DFT results

trigonal Se (P3_121)
functional: PBEsol
remark: doubtful: it relaxed to a cell whose proportions differ from the given one's by over 8%
shear modulus (Hill average): 20.36 GPa
Young's modulus (Hill average): 49.85 GPa
elastic constant C11: 38.66 GPa
elastic constant C12: 10.82 GPa
elastic constant C13: 29.46 GPa
experimental value: shear modulus 6.6 GPa (trigonal gray, polycrystal), Young's modulus 23.4 GPa (hexagonal, isotropic average of single-crystal elastic constants, ultrasonics), C11 19.8 GPa (at room temperature, on a single crystal), C12 7.1 GPa (hexagonal, single crystal, 300 K), C13 26.2 GPa (hexagonal, single crystal, 300 K)

Sr2HfTiO6 (P4/mmm)
functional: PBE
density: 6.230 g/cm³
mean distance to the nearest neighbour: 2.153 Å
lattice constant a: 4.059 Å
lattice constant c: 8.049 Å
mean distance from the Ti site to its 6 nearest neighbours: 1.998 Å